{"formula": "LiCl·H2O", "sg": "Cmcm", "xc": "r2SCAN+rVV10", "volume [Å³/atom]": 10.8, "measured": "volume = 11.26 Å³/atom (173 K, diffraction)"}